First-principles data

Q: What does HSE06, of the electrons alone, at long wavelengths give for As₄Br₂Cl₄F₇ORb₃ [P1, No. 1]?
A: The refractive index anisotropy (Δn) is 0.259 and the refractive index (RI) is 1.539.

Q: What does r²SCAN give for BaFe₂OS₂ [Pmmn, No. 59]?
A: The modulus of elasticity in shear is 29 GPa and the Young modulus is 73 GPa.

Q: What does r2SCAN+rVV10 give for CsKP₂Pd [Cmcm, No. 63]?
A: The theoretical smallest direct band-gap energy Eg,dir is 1.22 eV.

Task: estimate the G0W0 from r2SCAN result for KO₁₂Sr₃Ta₂Ti₂ [P4/mmm, No. 123].
Answer: G0W0 band narrowing at the Fermi level (r2SCAN starting point) 7 %, occupied bandwidth from G₀W₀ on top of r²SCAN 0.57 eV and quasiparticle renormalization factor Z at EF from G₀W₀ on top of r²SCAN 0.59

Task: estimate the strained cells' stresses (r2SCAN+rVV10) result for AuCu₂TaTe₄ [P4̄2m, No. 111] (temperature: 900, bands: hse06, carriers: electrons, doping: 19).
Answer: longitudinal elastic modulus (AMSET input) 67 GPa

Task: estimate the r2SCAN+rVV10 result for Cd₄S₂SeTe [I4̄2m, No. 121].
Answer: formation energy per atom -0.68 eV per atom

Task: estimate the r²SCAN result for AlVO₄ (aluminum vanadate) [P1̄, No. 2].
Answer: formation energy per atom -2.80 eV per atom

Task: estimate the rev-vdW-DF2 result for GeLi [Cmcm, No. 63].
Answer: mean atomic volume 17.1 Å³/atom
Experiment gives GeLi (I41/a) a volume of 17.23 Å³/atom (293 K, diffraction).

Task: estimate the r²SCAN result for HfTiO₄ (hafnium titanate) [P2₁/c, No. 14].
Answer: modulus of elasticity in shear 98 GPa and Young modulus 253 GPa

Task: estimate the r²SCAN result for O₂₇Pt₈Y₈(010) [Cm, No. 8].
Answer: valence band maximum below the vacuum level 5.16 eV

Q: What does r²SCAN give for the (0001) surface of BaPt2Au [R-3m]?
A: The electron work function is 1.75 eV.

Task: estimate the HSE result for BiInO3 [R3c].
Answer: theoretical smallest direct band-gap energy Eg,dir 4.41 eV

Task: estimate the r2SCAN+rVV10 result for ZnSnN₂ (zinc tin nitride) [Pmc2₁, No. 26].
Answer: formation energy per atom -0.15 eV per atom

Q: What does HSE give for Ba₃Ge₂N₆Na₄ [C2/m, No. 12]?
A: The theoretical band gap is 2.19 eV.

Q: What does a fit to the RPA's screening (on r2SCAN's bands) give for Br₅ClSb₂ [P1, No. 1]?
A: The range-separation parameter μ is 1.12 Å⁻¹.

Q: What does r2SCAN+rVV10 with the gap of HSE06, with independent particles give for Ge₂SbScSe₅ [P3m1, No. 156]?
A: The film k at 365 nm is 3.78 and the thin-film refractive index (n) at λ = 365 nm is 2.98.

Q: What does r2SCANh give for NO₃TaTi [P2₁/c, No. 14]?
A: The formation energy per atom is -2.73 eV per atom.

Task: estimate the r²SCAN result for AgLuMg₂S₄ [Cmmm, No. 65].
Answer: formation energy per atom -1.54 eV per atom

Task: estimate the HSE result for AlBN₂ [P4̄m2, No. 115].
Answer: theoretical band gap 4.38 eV

Task: estimate the r2SCAN, of the electrons alone, at long wavelengths result for GaNaTe₂ [Pna2₁, No. 33].
Answer: refractive index anisotropy (Δn) 0.029 and refractive index (RI) 2.450

Q: What does r²SCAN give for Bi₃KO₉Rb₂ [P4/mmm, No. 123]?
A: The formation energy per atom is -1.19 eV per atom.

Task: estimate the r2SCAN+rVV10 result for the (10-14) surface of LiBiSe2 [R-3m].
Answer: valence band maximum below the vacuum level 4.98 eV

Q: What does HSE06+D3 give for BF₂H [Cmcm, No. 63]?
A: The mean atomic volume is 15.2 Å³/atom.

Q: What does r²SCAN give for Zn3AsS2 [Imm2]?
A: The RMS Fermi velocity vF,rms is 4.53 10⁵ m/s, the a-axis plasma energy ħω_p is 3.73 eV, the plasma frequency along the b axis is 2.20 eV and the ωp (E ∥ c) is 1.81 eV.